{"formula": "KAsO₃", "sg": "Fd-3m", "xc": "PET-OMat-S (machine-learned potential)", "atomic volume [Å^3/atom]": 13, "observed": "KAsO3 (P21/c): volume 17.39 Å³/atom (300 K, diffraction)"}
{"formula": "Ru₅Pt₃", "sg": "P-6m2", "case": "(0001) biaxial strain, ε = +0.8%", "xc": "MACE-MPA-0 (machine-learned potential)", "atomic volume [Å^3/atom]": 15}
{"formula": "bcc Fe", "case": "(001) biaxial strain, ε = -1%", "xc": "DFT (PBE)", "atomic volume [Å^3/atom]": 11, "observed": "unstrained Fe (Im-3m): volume 11.77 Å³/atom (300 K, diffraction)"}
{"formula": "Ba₂HfZrTe₆", "sg": "P-3m1", "case": "under 3 GPa", "xc": "DFT (PBE)", "atomic volume [Å^3/atom]": 32}
{"formula": "In₃ScAl₂N₆", "sg": "P31m", "case": "uniaxial strain ∥ [11-20]: -2.4%", "xc": "r2SCAN meta-GGA", "atomic volume [Å^3/atom]": 13}
{"formula": "Fe5Co3Mn2", "sg": "P4/mmm", "xc": "PET-OMat-S (machine-learned potential)", "atomic volume [Å^3/atom]": 11}
{"formula": "ScPb₂TaSe₆", "sg": "Fm-3m", "xc": "DFT (PBEsol)", "atomic volume [Å^3/atom]": 26}
{"formula": "Ti₃Nb₂C₂N₃", "sg": "R3m", "case": "(0001) biaxial strain, ε = +0.75%", "xc": "DFT (PBE)", "atomic volume [Å^3/atom]": 10}
{"formula": "ZrSiO4", "sg": "F-43m", "xc": "SCAN", "atomic volume [Å^3/atom]": 23, "observed": "ZrSiO4 (I41/amd): volume 10.95 Å³/atom (diffraction)"}
{"formula": "CoRh", "sg": "Cmcm", "xc": "DFT (PBEsol)", "remark": "not the ground state", "atomic volume [Å^3/atom]": 12}
{"formula": "HfMo₂N₃", "sg": "P-3m1", "xc": "DFT (PBE)", "atomic volume [Å^3/atom]": 11}
{"formula": "rocksalt InAs", "sg": "Fm-3m", "xc": "MACE-MPA-0 (machine-learned potential)", "atomic volume [Å^3/atom]": 23, "observed": "InAs (F-43m): volume 27.79 Å³/atom (diffraction)"}
{"formula": "HfZr₃S₈", "sg": "I-42m", "case": "under 0.5 GPa", "xc": "DFT (PBE)", "atomic volume [Å^3/atom]": 21}
{"formula": "GeO₂", "sg": "I4/mmm", "xc": "DFT (PBEsol)", "atomic volume [Å^3/atom]": 21, "observed": "GeO2 (P42/mnm): volume 9.23 Å³/atom (diffraction)"}
{"formula": "LaAuAl₃", "sg": "I4mm", "case": "under 6 GPa", "xc": "BLYP", "atomic volume [Å^3/atom]": 21}
{"formula": "SnO₂", "sg": "P6₂22", "xc": "DFT-LDA", "atomic volume [Å^3/atom]": 22, "observed": "SnO2 (P42/mnm): volume 11.92 Å³/atom (diffraction)"}